Computed values

SiGeO4 (100) (space group No. 65), 9.2 Å thick film by PBE → E_vac − E_VBM 7.77 eV
alpha-germanium monosulfide, freestanding sheet, 1-layer slab by rSCAN → E_vac − E_VBM 5.31 eV; vs observed: GeS (orthorhombic layered, Pnma): ionisation energy = 5.74 eV (XPS)
orthorhombic magnesium germanium nitride (100) (space group No. 33), 8.3 Å thick film by PBEsol → E_vac − E_VBM 4.91 eV
periclase (magnesium oxide), (110) face, 10.4 Å thick film by LDA → E_vac − E_VBM 4.91 eV; vs observed: MgO (Fm-3m): ionisation energy = 9.1 eV (UPS)
Zn5Se4Te (11-20) (space group No. 160), 8.0 Å thick film by LDA → E_vac − E_VBM 5.68 eV
NaHS (sodium hydrogen sulfide), (100) thin film, ~11 Å thick, indexed on the ordered crystal's axes by LDA+SOC → E_vac − E_VBM 5.18 eV
TiO2(B) (space group C2/m), (100) surface, 11.5 Å film by r2SCAN → E_vac − E_VBM 7.82 eV; vs observed: TiO2 (anatase, I41/amd): ionisation energy = 7.3 eV (valence band maximum relative to vacuum)
Ge3Sn (10-10) (space group No. 164), 3.6 Å thick hydrogen-passivated film by HSE06 → E_vac − E_VBM 5.16 eV
AuScO2 (space group P63/mmc), (10-10) surface, 5.6 Å film by WC → E_vac − E_VBM 5.46 eV
ZrS2 (zirconium disulfide), freestanding sheet by PBEsol → E_vac − E_VBM 6.37 eV
Rh2S3 (rhodium(III) sulfide) (space group No. 167), (0001) face, 7.9 Å thick film by PBE → E_vac − E_VBM 5.11 eV
CuPt-ordered InGaSb2 (11-20), 8.9 Å thick film by PBEsol → E_vac − E_VBM 4.61 eV